Simulation summary

formula & symmetry & system & functional & remark & result & lab value \\
\hline
Na3Sr2EuBiP2 & Amm2 & - & r2SCAN+rVV10 & - & volume 27 Å³/atom & - \\
LaAu4Zn6 & P-6m2 & - & r²SCAN & metallic, and in good metals electrons carry most of the heat & bulk over shear modulus 5.26; longitudinal sound speed 3.45 km/s; transverse sound speed 1.34 km/s; mean sound speed 1.52 km/s; Debye temperature 173 K; minimum lattice thermal conductivity 0.50 W/(m K) & - \\
tetragonal SrCu$_4$Sb$_2$ & P4$_2$/mnm, no. 136 & - & r²SCAN & - & quadrupole coupling size (Cu) 3.57 MHz; highest NQR line (Cu) 1.85 MHz; field gradient Vzz (Sb) -27.1 ×10²¹ V/m²; field gradient's asymmetry (Sb) 0.57; quadrupole coupling size (Sb) 356 MHz; highest NQR line (Sb) 101 MHz & - \\
C10H7N3S2 & P21/m & - & r2SCAN+rVV10 & - & volume 11 Å³/atom & volume 11.91 Å³/atom (diffraction) \\
orthorhombic TaS$_2$Br & Cmcm, no. 63 & - & r2SCAN+rVV10 & - & hole density of states mass 0.69 m_e; effective density of valence states at 300 K 1.4e+19 per cm³; distance to the next valence band 0.69 eV & - \\
monoclinic Rb$_3$Ac$_2$PaTe$_6$ & C2/m, no. 12 & - & r2SCAN+rVV10 & - & sizes of spin moments (with spin-orbit coupling, Pa) 1.41 μB & - \\
orthorhombic RbMg$_2$Cd$_2$Sb$_3$ & Pmmm, no. 47 & - & r2SCAN + SOC & - & r2SCAN gap with the coupling 0.46 eV & - \\
ZrTe2 & R-3m & - & r2SCAN+rVV10 & - & states at the Fermi level per eV per atom of its element (Zr 4d) 0.33; states at the Fermi level per eV per atom of its element (Te 5s) 0.003; states at the Fermi level per eV per atom of its element (Te 5p) 0.11 & - \\
Bi3OSe3 & P63/m & - & HSE & - & computed band gap with spin-orbit coupling 0.00 eV & - \\
pyrochlore In$_2$Ir$_2$O$_7$ & - & 193Ir Mössbauer spectroscopy & r²SCAN & - & isomer shift against Ir metal (Ir) -0.78 mm/s & - \\
tetragonal Sc$_2$Ni$_4$AlGe$_3$ & P$\bar{4}$m2, no. 115 & - & r²SCAN & - & formation energy -0.6 eV/atom & - \\
tetragonal Rb$_2$PaI$_5$Br & I4mm, no. 107 & - & r2SCAN+rVV10 & - & electron mass (in the ab plane) 21 m_e; electron mass (along c) 11 m_e & - \\